- β-ZnPd (P4/mmm, #123), -1% [100] uniaxial strain: PBE V/N 14 Å³ per atom; vs experimental value: unstrained ZnPd (P4/mmm): volume 14.06 Å³/atom (diffraction)
- In8Te3Se3S2 (Pm, #6): PET-MAD-S 1.6+D3(BJ) (machine-learned potential) formation enthalpy -0.6 eV/atom
- Sr2HfTiO6 (P4/mmm): SCAN (remark: doubtful) directional harmonic mean hole mass ⟨1/m_h*⟩⁻¹ 1.253 m0
- CoCO3 (cobalt carbonate) (R-3c, #167): LDA+U largest single-site spin moment (m_max) 2.630 μB
- wurtzite cadmium selenide (P63mc, #186): PBE+D3(BJ) computed minimum vertical band gap 0.594 eV; vs experimental value: band gap 1.74 eV (α, 298 K)
- Pd5Ru2Ge2Si2 (P3m1, #156): WC (remark: doubtful: it includes the strain energy of another functional's geometry) formation enthalpy -0.3 eV/atom
- Zr2SrBaO6 (Fm-3m, #225), at 7.5 GPa: PBE computed minimum vertical band gap 3.346 eV
- vacancy-ordered double perovskite Rb2SnBr6 (Fm-3m), +1.5% biaxial strain in the (110) plane: LDA V/N 30 Å³ per atom
- BAlAsSb (R3m): PET-OMat-S (machine-learned potential) formation enthalpy 0.0 eV/atom
- CuZrSi2 (P4/nmm, #129), ε_biax = -2% in the (001) plane: PW91 density of states N(E) averaged over approximately E_F ± 0.2 eV 0.361 states/eV per atom
- Hf3Sn3N8 (P-6): PBE formation enthalpy -0.5 eV/atom
- LiInH2F2 (R3m, #160), at 2 GPa: optB88-vdW electron effective mass 0.52 m0
- Fe2PtPd (Cmmm): SevenNet-0 (machine-learned potential) G_H 59.67 GPa, VRH-averaged elastic modulus E 155.1 GPa, Poisson's ratio ν_H in the Hill approximation 0.300, polycrystalline longitudinal elastic wave velocity v_l 4.102 km s⁻¹, speed of sound (shear waves, polycrystal) 2.193 km s⁻¹, Debye temperature from elastic constants 303.8 K
- Nb3MoSe8 (Pmm2), -1.5% biaxial strain in the (010) plane: rev-vdW-DF2 mean biaxial stress (tension positive) -2.508 GPa
- ReNbS4, two-dimensional crystal: PBE ionization potential (IP) 5.7 eV
- CaCdZnS3 (P3m1), +2% biaxial strain in the (0001) plane: PBE (remark: without LO-TO splitting) top zone-centre optical mode 321 cm⁻¹
- WAsBr (P-6m2, #187): PBE+D3(BJ) V/N 19 Å³ per atom
- Zn2SSe (P3m1, #156), ε_biax = +1.6% in the (0001) plane: r²SCAN electron effective mass 0.16 m0
- Cd2AsI (P3m1, #156), +1.5% shear, axes [0001] and [1-100]: PET-OMAD-S+D3(BJ) (machine-learned potential) lowest Γ-point phonon frequency excluding acoustic modes (imaginary reported as negative) 34.72 cm⁻¹
- MoSSe, sheet: PET-OMat-S (machine-learned potential) mean 2D Young's modulus 86.61 N/m
- tetragonal cesium superoxide (I4/mmm, #139), ε_biax = -1% in the (001) plane: LDA V/N 21 Å³ per atom; vs experimental value: unstrained CsO2 (I4/mmm): volume 24.55 Å³/atom (diffraction)
- FeEu2B4 (Ibam, #72): PBE+U magnetic moment 2.4 μB/atom
- MgO (magnesium oxide) (P63mc, #186): PBE (remark: without LO-TO splitting) top zone-centre optical mode 662 cm⁻¹; vs experimental value: MgO (rocksalt, Fm-3m): highest zone-centre phonon 396 cm⁻¹ (single crystal, 300 K, infrared spectroscopic ellipsometry)
- cubic perovskite yttrium orthoaluminate: MACE-MPA-0 (machine-learned potential) G_H 128.0 GPa, VRH-averaged elastic modulus E 314.0 GPa, C11 346.2 GPa, C12 113.6 GPa, C44 136.5 GPa, Poisson's ratio ν_H in the Hill approximation 0.226
- MgTiO3 (magnesium titanate) (C2/m, #12), ε_biax = +2% in the (001) plane: PBE directional harmonic mean hole mass ⟨1/m_h*⟩⁻¹ 2.670 m0
- MoW2 (P-3m1, #164), ε_biax = -1.5% in the (0001) plane: PBE density of states N(E) averaged over approximately E_F ± 0.2 eV 0.490 states/eV per atom, ⟨v_F⟩ 8.081 10⁵ m/s
- In2PAs (P-4m2, #115), +3% [001] uniaxial strain: PBEsol computed band gap 0.0 eV
- ZnCa2As2 (I4/mmm, #139): PBEsol+D3(BJ) formation enthalpy -0.7 eV/atom
- Bi2Te3 (bismuth telluride) (R-3m, #166), ε_biax = +2.4% in the (0001) plane: r²SCAN computed minimum vertical band gap 0.304 eV; vs experimental value: unstrained Bi2Te3 (R-3m): smallest direct gap 0.18 eV
- D022 niobium trialuminide: LDA (remark: doubtful: differences from other cells or methods may come from unequal k-meshes, smearings or other settings; without LO-TO splitting) top zone-centre optical mode 363 cm⁻¹
- TiS2 (P-3m1), +1.5% biaxial strain in the (0001) plane: GFN1-xTB (tight binding) (remark: doubtful: it relaxed to a cell whose proportions differ from the given one's by over 8%) density of states N(E) averaged over approximately E_F ± 0.2 eV 0.416 states/eV per atom, ⟨v_F⟩ 0.984 10⁵ m/s, strain energy per atom 3.229 meV atom⁻¹, mean biaxial stress (tension positive) 1.772 GPa
- Mn2AsP2 (P63/mmc, #194), at the lattice parameters of Mn2SbP2: LDA density of states N(E) averaged over approximately E_F ± 0.2 eV 0.681 states/eV per atom, spin polarisation near the Fermi level -33.10 %, largest single-site spin moment (m_max) 2.589 μB